Computed values

| compound | symmetry | system | theory | remark | result | observed |
|---|---|---|---|---|---|---|
| orthorhombic ordered AlP0.25As0.75 | Pmm2 | - | PET-MAD-S 1.6+D3(BJ) (machine-learned potential) | - | lowest zone-centre optic mode frequency (negative when imaginary) 88.80 1/cm | - |
| otavite (CdCO3) | R-3c | - | GGA-PBE | - | atomic volume 12.0 Å³/atom | volume 11.39 Å³/atom (diffraction) |
| cubic Mo3Pt | Pm-3m | - | SCAN | doubtful | average electron speed at the Fermi level 6.634 10⁵ m/s | - |
| orthorhombic TiSiO4 | Cmmm | - | r²SCAN | - | conduction-band effective mass 0.92 m_e | - |
| hexagonal Tb2Fe3Co9P7 | P-6 | - | GGA-PBE | - | ΔE_f -0.78 eV/atom | - |
| monoclinic YGaAl2N4 | C2/m | uniaxial ε_[100] = +1%, ε_⊥ = 0 | LAK | doubtful: it relaxed to a cell whose proportions differ from the given one's by over 8% | conduction-band effective mass 0.27 m_e | - |
| orthorhombic NaV2O5 | Pmmn | Pmmn before relaxation | GGA-PBEsol | - | largest on-site spin moment 0.534 μ_B; energy relative to the Cmcm phase -31.43 meV/atom | - |
| monoclinic ordered Sn1.5Ge0.5SiN4 | Pm | biaxial ε_∥ = -0.8%, (010) plane | PBE+D3(BJ) | - | atomic volume 13.8 Å³/atom | - |
| orthorhombic LaScAl2O6 | Imm2 | - | SevenNet-0 (machine-learned potential) | - | atomic volume 10.5 Å³/atom | - |
| trigonal Co9Cu5 | P3m1 | biaxial ε_∥ = -0.8%, (0001) plane | GGA-PBEsol | - | atomic volume 10.6 Å³/atom | - |
| tetragonal ordered Ga0.4Al0.6Sb | I-4m2 | - | GGA-PBE | - | ρ 4.565 g/cm3; avg. NN distance r_NN 2.695 Å; a-axis length 4.409 Å; c lattice constant 31.04 Å; ⟨d_NN⟩ (Sb site, 4-fold coordination) 2.696 Å | - |
| SnSi3C | C2/m | - | GGA-PBE | - | a-axis length 11.57 Å; b 3.236 Å; c lattice constant 10.28 Å; ρ 4.122 g/cm3; avg. NN distance r_NN 2.113 Å; lattice angle β of the conventional cell 115.9 ° | - |